First-principles data

monoclinic Y$_8$As$_9$S$_7$ (Pm)
functional: r2SCAN meta-GGA
magnetic moment: 0.00 μB per atom

Y2CrO6 (P42/nnm)
functional: r2SCAN meta-GGA
bulk modulus B: 134 GPa

trigonal Ti$_2$HgO (P-3m1)
functional: r2SCAN meta-GGA
remark: the magnetic order is undecided
magnetic moment: 0.03 μB per atom

rhombohedral Sc$_6$MoO$_{12}$ (R-3)
functional: r2SCAN meta-GGA
magnetic moment: 0.00 μB per atom

Ta2W2Co2PbSn (I4/mmm)
functional: r2SCAN meta-GGA
magnetic moment: 0.00 μB per atom

orthorhombic TaW$_2$B$_3$ (Cmcm)
functional: r2SCAN meta-GGA
bulk modulus B: 338 GPa

rhombohedral Be$_4$TeSe$_3$ (R3m)
functional: HSE06 hybrid DFT
calculated bandgap energy: 2.30 eV

tetragonal BaO$_2$ (I4/mmm), start: r²SCAN
functional: G0W0 from r²SCAN
G0W0-corrected r2SCAN minimum direct band gap: 4.72 eV
r2SCAN-based G0W0 direct–fundamental gap difference: 0.00 eV

monoclinic V$_4$Au$_2$C$_3$ (C2/m), (001) surface plane
functional: r2SCAN meta-GGA
electron work function: 4.95 eV

cubic Ta$_7$Ru$_{16}$Al$_9$ (Fm-3m), (111) surface plane
functional: r2SCAN meta-GGA
E$_{surf}$: 3.31 J/m²

monoclinic Zr$_8$Co$_7$Bi$_8$ (Pm)
functional: r2SCAN meta-GGA
bulk modulus B: 122 GPa

Ac2CuGa3 (P6/mmm)
functional: r2SCAN meta-GGA
atomic volume: 25.5 Å3/atom

orthorhombic Nb$_4$O$_5$ (Cmmm)
functional: r2SCAN meta-GGA
atomic volume: 12.3 Å3/atom
measured: Nb4O5 (P42/nmc): volume 11.83 Å³/atom (diffraction)

cubic Cs$_2$CaCdCl$_6$ (Fm-3m)
functional: r²SCAN+rVV10
G: 17 GPa
elastic modulus: 44 GPa

orthorhombic MnFe$_6$Si (Cmmm)
functional: r2SCAN meta-GGA
atomic volume: 11.6 Å3/atom

orthorhombic InS (Pnnm)
functional: HSE06 hybrid DFT
formation enthalpy: -0.62 eV atom⁻¹
measured: formation enthalpy -138.1 kJ/mol (298.15 K)

trigonal K$_7$Sc$_{15}$S$_{18}$ (P31m)
functional: r²SCAN+rVV10
atomic volume: 24.7 Å3/atom

orthorhombic Mg$_2$Pd$_5$Si (Pbam)
functional: r2SCAN meta-GGA
bulk modulus B: 146 GPa

hexagonal V$_3$Re$_4$N$_5$ (P-6m2)
functional: DFT (PBEsol)
formation enthalpy: -0.74 eV atom⁻¹

Ba16HgPt7O24 (Cmmm), (120) surface
functional: r2SCAN meta-GGA
E$_{surf}$: 0.69 J/m²

triclinic Cu$_3$Ge$_2$Nb$_2$O$_{12}$ (P1)
functional: r²SCAN+U
crystal density: 5.61 g/cm³
energy relative to competing phases: 110 meV/atom

orthorhombic Ti$_3$IrO (Pnma)
functional: r2SCAN meta-GGA
formation enthalpy: -1.60 eV atom⁻¹

Mn7Si2B6 (Cmmm)
functional: r2SCAN meta-GGA
atomic volume: 8.9 Å3/atom

Cs4Sn(SH)3(SeH)3 (R3c)
functional: HSE06 hybrid DFT
atomic volume: 33.0 Å3/atom

Sb8Te (C2/m), (20-1) surface
functional: r²SCAN+rVV10
electron work function: 4.25 eV

monoclinic Na$_9$CaZr$_{24}$N$_{36}$ (Pm)
functional: r2SCAN meta-GGA
atomic volume: 13.4 Å3/atom

Ni2TiSi2O8 (P21/c), element: Li
functional: derived from the filling of voids (a learned potential's choice of filling)
gravimetric capacity when filled with Li: 38 mAh/g

tetragonal Zr$_2$Hg$_3$ (I4/mmm)
functional: DFT (PBEsol)
formation enthalpy: -0.26 eV atom⁻¹

tetragonal Ac$_6$AsS$_5$ (P4/mmm)
functional: r2SCAN meta-GGA
bulk modulus B: 75 GPa

trigonal MgPdTeO$_6$ (P321)
functional: r2SCAN meta-GGA
magnetic moment: 0.00 μB per atom

monoclinic Ti$_4$V$_2$Ga$_2$Ge$_4$C$_3$ (C2), (001) surface plane
functional: r2SCAN meta-GGA
electron work function: 4.80 eV

tetragonal NaHf$_4$Cu$_2$Si$_4$P$_2$Se$_2$Cl (I4/mmm)
functional: r²SCAN+rVV10
magnetic moment: 0.00 μB per atom